Crystal, Symmetry, Case, Theory, Result, lab value
K2BeSiS4, "P2/c, no. 13", compare: mixture, RPBE, V_RPBE 27.64 Å³/atom; formation energy computed using the RPBE functional -1.086 eV per atom, -
Fe6GeTe3, "P63/m, no. 176", -, "r²SCAN, with faces that a learned potential relaxed and DFT didn't", 5 nm particle formation energy from slabs optimized with a machine learning potential rather than DFT 0.122 eV per atom, -
Sb2AsS2, C2/m, -, r²SCAN+D4, elongation of the Wulff shape 1.16; Wulff shape flatness 1.9; relative area of the most exposed facet family in the Wulff construction 38 %; Wulff-shape surface energy Σγ_hkl A_hkl/ΣA_hkl 0.39 J/m²; E_f of a 5 nm nanoparticle -0.136 eV per atom; equilibrium morphology sphericity 0.85, -
LiSrGaN2, P21/c, -, r²SCAN, K0 94 GPa, -
Sr3LaAl8Th4O24, "R32, no. 155", -, r²SCAN+U, highest magnetic moment on any atom 0.16 μB; magnitude of the spin polarisation P at the Fermi energy 88 %; energy by which FM order is favored over the best competing order 11 meV per magnetic atom, -
Sm2Ta2O7Cl2, "C2/m, no. 12", -, r²SCAN, ΔEf -3.29 eV per atom, -
Lu2Y2C3, Cmmm, -, r²SCAN+rVV10, K0 103 GPa, -
Mg3AsP, "P3m1, no. 156", -, r²SCAN+rVV10, volume 20.1 Å³/atom, -
NaMnGe2O6, "C2/c, no. 15", -, HSE, volume 11.7 Å³/atom, -
Na5In2Ga3O10, "C2/m, no. 12", -, HSE, theoretical VBM–CBM gap 4.29 eV, -
Sr2AuReO6, "P21/c, no. 14", -, r²SCAN, volume 16.2 Å³/atom, -
Rb2Co3Ni6In6Sn5, "R-3m, no. 166", -, r²SCAN+rVV10, K0 50 GPa, -
AuInTe2, "P-4m2, no. 115", -, r²SCAN, theoretical VBM–CBM gap 0.00 eV, -
rocksalt strontium oxide, -, -, r²SCAN, volume 17.2 Å³/atom, volume 17.01 Å³/atom (diffraction)
Ac2Pd2O7, "Fd-3m, no. 227", -, r²SCAN, ΔEf -1.94 eV per atom, -
Ni6GeP2, P-62c, -, r²SCAN, volume 11.2 Å³/atom, -